Calculated properties

MoRuN₂ (P3m1), P = 5 GPa by GGA-PBEsol → DOS near E_F (about ±0.2 eV) 0.682 states/eV per atom
hexagonal close-packed rhenium, P = 10 GPa by r²SCAN → DOS near E_F (about ±0.2 eV) 0.780 states/eV per atom, mean carrier speed at the Fermi energy 5.901 10⁵ m/s, melting temperature 3317 K [experimental value: Re (ε, P63/mmc) at ambient pressure: melting point = 3453 K]
AgMgBO₃ (C2/c), keeping the NaMgBO₃ lattice by GGA-PBEsol → mean nearest-neighbour (NN) spacing 1.684 angstrom, mean bond length between the Ag site and its 8 nearest neighbours 2.567 angstrom
NiAuIn (P3m1) by LAK (remark: doubtful: it includes the strain energy of another functional's geometry) → heat of formation 0.06 eV per atom
Ge₃Si₁₃ (Cm), +1.6% biaxial (001) strain at constant perpendicular cell length by GFN1-xTB (tight binding) → calculated minimum direct band gap 0.709 eV
HfSiC₂ (P3m1) by PET-OMAD-S (machine-learned potential) → heat of formation -0.08 eV per atom
GeSi₅N₈ (Pm), +3% (001) biaxial strain by GGA-PBEsol → conduction-band effective mass 0.48 m₀
MnFeAl₂Sn₂ (P-4m2), -2.4% (001) biaxial strain by GGA-PBEsol → ε_⊥ (normal to the (001) plane) 1.464 %
Hf₃Zr₂N₅ (C2/m) by PET-MAD-S 1.6 (machine-learned potential) → lowest q = 0 optical phonon frequency ν_opt (minus sign if imaginary) 103.8 cm-1
Sb₃GaSe₄Te₂, sheet by PW91 (remark: doubtful: the k-points may have missed a band edge, or a crossing of bands) → ionization potential (IP) 5.14 eV
A-type lanthanum oxide by HSE06@PBE → calculated bandgap 5.69 eV [experimental value: band gap = 6.0 eV]
indium(III) chloride, sheet, keeping the InBr₃ lattice by HSE06@PBE → calculated bandgap 4.81 eV
GST124 (R3m), [1-100] axis strained uniaxially by +1.5% by rev-vdW-DF2 → unit-cell parameter a 4.323 angstrom, lattice parameter c 40.99 angstrom, mass per unit volume 6.261 g cm⁻³, mean nearest-neighbour (NN) spacing 2.994 angstrom, minimum first-shell coordination distance d_min of Te 2.853 angstrom, distance from Te to its farthest first-shell neighbor 3.259 angstrom [experimental value: unstrained GeSb2Te4 (stable, layered, R-3m): density = 6.467 g/cm³ (calculated from lattice parameters)]
NiPt (P-6m2), +3.6% uniaxial strain along [0001], other dimensions held by r²SCAN → DOS near E_F (about ±0.2 eV) 1.271 states/eV per atom, mean carrier speed at the Fermi energy 2.965 10⁵ m/s, spin polarisation near the Fermi level -70.72 %, largest on-site spin moment 0.936 Bohr magnetons, tension-positive uniaxial stress 11.68 GPa [experimental value: unstrained Ni0.5Pt0.5 (alloy, Fm-3m): ordered moment = 0.28 μB (for Ni, magnetic diffuse neutron scattering)]
W2Al5N7 (P-6m2), on the lattice of W2Mo5N7 by GGA-PBEsol → DOS near E_F (about ±0.4 eV) 0.133 states/eV per atom
Mg₂PdAg (P4/mmm), +1.2% (110) biaxial strain by PET-OMat-S (machine-learned potential) (remark: without LO-TO splitting) → maximum zone-center phonon frequency (no LO-TO splitting) 260 cm-1